crystal	space group	system	experiment	theory	remark	formation energy per atom [eV per atom]
CaMg5AlGa	C2/c	-	-	PET-OMat-S (machine-learned potential)	-	-0.12
ordered ZnS0.25Se0.25Te0.5	#38	-	-	DFT-PBEsol	-	-0.52
Rh2Zn4GeSi	P-6m2	-	-	DFT-PBEsol	-	-0.37
BiSb3Te6	#44	-	-	SevenNet-l3i5 (machine-learned potential)	-	-0.04
ordered In2S1.5Se1.5	#5	-	-	DFT-PBEsol	-	-0.52
BaMnRuP2	#119	-	-	rMS-RPBEl	doubtful: it includes the strain energy of another functional's geometry	-0.79
PdAgS4	#13	-	-	DFT-r2SCAN	-	-0.16
Ta3Nb2C5	Immm	-	-	optPBE-vdW	doubtful: it includes the strain energy of another functional's geometry	-0.67
TaV2N	#12	-	-	PET-OMat-S (machine-learned potential)	-	-0.76
ordered Cs0.5Rb0.5SnBi	#8	-	-	DFT-PBEsol	-	-0.28
Pt3SSe2Te3	Cm	sheet, 1 layer	-	r2SCAN+rVV10	-	-0.29
ordered Ag2GeS2Te0.5Se0.5	#8	-	-	PET-OMat-S (machine-learned potential)	-	-0.20
Ba2SrZr2PbO9	P-3m1	-	-	SCAN	-	-3.10
Ti5As2S	#55	-	-	DFT-r2SCAN	-	-1.09
AgPdAu2Sn16	P2	-	-	DFT (LDA)	doubtful: it includes the strain energy of another functional's geometry	-0.11
LaTi2Ga4	#139	-	-	r2SCAN+SOC	doubtful: it includes the strain energy of another functional's geometry	-0.54
ErAgTe2	P-421m	-	-	DFT-PBEsol	-	-0.86
Hf2NbSb	P4/mmm	-	-	DFT-r2SCAN	-	-0.38
Ba2MgB2S6	#12	-	-	rSCAN	doubtful: it includes the strain energy of another functional's geometry	-1.47
InGaSb2	I-42d	-	-	DFT-HSE06	-	-0.23
Sr5CaSe6	P-62m	-	-	DFT-HSE06	-	-2.13
TaNb7N12	Pm	-	-	GAM	doubtful: it includes the strain energy of another functional's geometry	-0.25
Zr2CuSi4	Cmcm	-	-	DFT (LDA)	doubtful: it includes the strain energy of another functional's geometry	-0.65
Ba3As2O2Se6	#164	-	-	DFT (LDA)	doubtful: it includes the strain energy of another functional's geometry	-1.28
ordered Sn3Te1.5Se0.5S2	#1	-	-	DFT-r2SCAN	doubtful: it includes the strain energy of another functional's geometry	-0.32
Ca3Ga2Ge2	#71	-	-	DFT-r2SCAN	-	-0.71
Nb5Ga3	I4/mcm	-	formation enthalpy = -212 kJ/mol (give or take 0.018, by direct synthesis calorimetry)	BEEF-vdW	doubtful: it includes the strain energy of another functional's geometry	-0.32
Pd4Te	Fdd2	-	-	DFT-HSE06	doubtful: it includes the strain energy of another functional's geometry	-0.36
La5Ag3	#123	-	-	MACE-MPA-0 (machine-learned potential)	-	-0.20
Co5Te6	#148	-	-	TM	doubtful: it includes the strain energy of another functional's geometry	-0.19
Ta2NbMo8	#12	-	-	r2SCAN+SOC	doubtful: it includes the strain energy of another functional's geometry	-0.11
CsAuZnTe2	#67	-	-	DFT-PBEsol	-	-0.54